At the rev-vdW-DF2 level, ordered WS0.5Te1.5 (#164) shows a density of 9.253 g/cm3, a ⟨dNN⟩ of 2.637 Å, a cell length a of 3.438 Å, a lattice parameter c of 27.43 Å and a ⟨dNN⟩ (W site, 6-fold coordination) of 2.660 Å.
At the GGA-PBEsol level, rock-salt thallium(I) chloride (#225) shows a density of 6.287 g/cm3, a ⟨dNN⟩ of 3.164 Å, a cell length a of 6.328 Å and a ⟨dNN⟩ (Cl site, 6-fold coordination) of 3.164 Å. Experimentally, it has a density of 6.37 g/cm³ (NaCl structure). Experimentally, TlCl (Fm-3m) has a = 6.3 Å (film).